Simulation summary

r²SCAN gives tetragonal PdS an atomic volume of 17.4 Å3/atom. Measurements on it find a volume of 17.08 Å³/atom (diffraction).

r²SCAN+rVV10 gives orthorhombic K₂Cu₂Te₅ (space group Cmcm, #63) an atomic volume of 29.0 Å3/atom.

r²SCAN+rVV10 predicts that hexagonal TlScS₂ (space group P6₃/mmc, #194) has an atomic volume of 22.8 Å3/atom.

r²SCAN predicts that orthorhombic YNi₄Pt (space group Cmmm, #65) has an atomic volume of 14.2 Å3/atom.

r²SCAN+rVV10 predicts that trigonal TiRh₃Zn₂ (space group P-3m1, #164) has an atomic volume of 13.5 Å3/atom.

r²SCAN gives monoclinic OsSbS (space group P2₁/c, #14) an atomic volume of 18.7 Å3/atom.

r²SCANh gives monoclinic SrMg₁₂Zn₂₃O₃₆ (space group Cm, #8) an atomic volume of 11.9 Å3/atom.

r²SCAN+rVV10 gives hexagonal RbHgAs (space group P6₃/mmc, #194) an atomic volume of 31.4 Å3/atom.